First-principles data

Q: What does WC give for a neutral O vacancy (site 2 of 8) in CaCdBi4O12 in Pm (36-atom cell)?
A: The theoretical width of the largest electronic gap close to E_F is 0.333 eV and the theoretical energy gap between occupied and unoccupied states is 0.333 eV.

Q: What does PBE give for Si substituting for Ga (4-fold site) in RbGa3 in F222 (1 in 18)?
A: The theoretical width of the largest electronic gap close to E_F is 0.218 eV.

Q: What does B3LYP give for the Pb_In defect in In2Ba3O5F2 in No. 139 (1 out of 4)?
A: The theoretical width of the largest electronic gap close to E_F is 0.458 eV and the theoretical energy gap between occupied and unoccupied states is 0.000 eV.

Task: estimate the PBEsol result for GeSi15 in No. 38.
Answer: theoretical width of the largest electronic gap close to E_F 0.427 eV and theoretical energy gap between occupied and unoccupied states 0.427 eV

Task: estimate the HSE06@PBE result for SnSiO4 in Cmmm (under +0.8% of biaxial strain in the (001) plane ({001} on the underlying tetragonal axes)).
Answer: theoretical width of the largest electronic gap close to E_F 3.901 eV and theoretical energy gap between occupied and unoccupied states 3.901 eV

Q: What does PBEsol give for As substituting for Se in Cd2SeTe in P3m1 (1 in 9)?
A: The theoretical width of the largest electronic gap close to E_F is 0.206 eV and the theoretical energy gap between occupied and unoccupied states is 0.000 eV.

When SnO2 (P42/mnm) is measured, the band gap is 3.5 eV (n-type electrode).
Task: estimate the PBE result for the V_O⁰ defect in rutile SnO2 (24-atom host supercell).
Answer: theoretical width of the largest electronic gap close to E_F 0.929 eV and theoretical energy gap between occupied and unoccupied states 0.929 eV

Experiment gives BN (hexagonal, P63/mmc) a band gap of 6.4 eV (approximate).
Task: estimate the HSE06 result for w-BN in P63mc.
Answer: theoretical width of the largest electronic gap close to E_F 6.524 eV and theoretical energy gap between occupied and unoccupied states 6.524 eV

Q: What does PBE+D3(BJ) give for the Te_Se⁰ defect (site 1 of 2) in Mo2SSe2Te in No. 156 (24-atom host supercell)?
A: The theoretical width of the largest electronic gap close to E_F is 0.457 eV and the theoretical energy gap between occupied and unoccupied states is 0.457 eV.

Q: What does r2SCAN give for Ga6PAs2Sb3 in No. 6?
A: The theoretical width of the largest electronic gap close to E_F is 0.335 eV and the theoretical energy gap between occupied and unoccupied states is 0.335 eV.

Experimentally, undoped ThOSe (P4/nmm) has a band gap of 1.65 eV (single crystal, single-crystal optical absorption).
Task: estimate the PBE0 result for the As_Se defect in ThOSe in No. 129 (1 out of 8) (remark: doubtful).
Answer: theoretical width of the largest electronic gap close to E_F 1.127 eV

Task: estimate the PW91+U result for Sn4ZnMgO10 in No. 38.
Answer: theoretical width of the largest electronic gap close to E_F 1.512 eV and theoretical energy gap between occupied and unoccupied states 1.512 eV

Task: estimate the PBE0 result for WMoSTe3 in P3m1.
Answer: theoretical width of the largest electronic gap close to E_F 1.379 eV and theoretical energy gap between occupied and unoccupied states 1.379 eV

Q: What does rev-vdW-DF2 give for a neutral Bi vacancy (site 1 of 2) in GeBi2Se2Te2 in R3m (28-atom cell)?
A: The theoretical width of the largest electronic gap close to E_F is 0.376 eV and the theoretical energy gap between occupied and unoccupied states is 0.000 eV.

Q: What does PBEsol give for MoWSeTe3 in No. 156?
A: The theoretical width of the largest electronic gap close to E_F is 0.627 eV and the theoretical energy gap between occupied and unoccupied states is 0.627 eV.

When undoped Sb2Se1.5Te1.5 (alloy) is measured, the optical gap is 0.09 eV (optical properties).
Task: estimate the LAK result for Pb substituting for Sb (site 2 of 2) in Sb4Se3Te3 in P-1 (1 in 12).
Answer: theoretical width of the largest electronic gap close to E_F 0.203 eV and theoretical energy gap between occupied and unoccupied states 0.000 eV

Measurements on Si (Fd-3m) find a band gap of 1.1 eV (bulk).
Task: estimate the PBE result for Si-I (remark: doubtful: the k-points may have missed a band edge, or a crossing of bands).
Answer: theoretical width of the largest electronic gap close to E_F 0.637 eV and theoretical energy gap between occupied and unoccupied states 0.637 eV

Experimentally, undoped SnZnP2 (I-42d) has a band gap of 1.45 eV (298 K).
Q: What does PBE give for the V_Sn⁰ defect in SnZnP2 in No. 115 (32-atom host supercell) (remark: doubtful: the moment doesn't fit the electron count, so bands are partly filled on this k-mesh)?
A: The theoretical width of the largest electronic gap close to E_F is 0.290 eV and the theoretical energy gap between occupied and unoccupied states is 0.000 eV.

When Si0.5Ge0.5 (alloy, amorphous) is measured, the optical gap is 1.43 eV (film, hydrogenated a-Si,Ge:H, about 50 at.% Ge, magnetron sputtered, Tauc plot).
Task: estimate the LDA result for the P_Ge defect in SiGe in No. 187 (4.17% P doping).
Answer: theoretical width of the largest electronic gap close to E_F 0.216 eV and theoretical energy gap between occupied and unoccupied states 0.000 eV

Q: What does PBE0@PBE give for the Mg_Zr⁰ defect in Zr3Mg2O8 in No. 186 (26-atom host supercell)?
A: The theoretical width of the largest electronic gap close to E_F is 3.121 eV, the theoretical energy gap between occupied and unoccupied states is 2.915 eV, the total magnetic moment per cell is 2 Bohr magnetons and the highest spin magnetic moment among all atomic sites is 0.430 Bohr magnetons.

Q: What does r2SCANh give for SnCdMgSiO6 in No. 146?
A: The theoretical width of the largest electronic gap close to E_F is 3.923 eV and the theoretical energy gap between occupied and unoccupied states is 3.923 eV.

Task: estimate the HSEsol result for Sr4Te3S in Pm-3m.
Answer: theoretical width of the largest electronic gap close to E_F 2.585 eV and theoretical energy gap between occupied and unoccupied states 2.585 eV

Task: estimate the HSE06 result for Al5In3N8 in No. 6.
Answer: theoretical width of the largest electronic gap close to E_F 2.815 eV and theoretical energy gap between occupied and unoccupied states 2.815 eV

Task: estimate the PBE0 result for LuY2LaO6 in No. 6.
Answer: theoretical width of the largest electronic gap close to E_F 6.259 eV and theoretical energy gap between occupied and unoccupied states 6.259 eV